Calculations on beta-FeB (under biaxial strain of +1.6% in the (001) plane) with DFT (PBEsol) yield a N(E) within ~0.2 eV of E_F of 0.800 states/eV per atom, a spin polarisation near the Fermi level of -74.44 %, a highest spin magnetic moment among all atomic sites of 1.206 μB, an E_strain of 6.200 meV atom⁻¹ and an average in-plane stress (σ_xx + σ_yy)/2 (tensile > 0) of 8.292 GPa. Experimentally, unstrained FeB (Pnma) has an ordered moment of 1.1 μB (for Fe, 4 K, magnetisation). Calculations on Ba2FeNbO6 in P4/mmm, tetragonal (under biaxial strain of +3% in the (001) plane) with DFT (PBE) yield a N(E) within ~0.2 eV of E_F of 0.248 states/eV per atom, a spin polarisation near the Fermi level of -42.81 %, a highest spin magnetic moment among all atomic sites of 3.637 μB, an E_strain of 18.57 meV atom⁻¹ and an average in-plane stress (σ_xx + σ_yy)/2 (tensile > 0) of 7.041 GPa.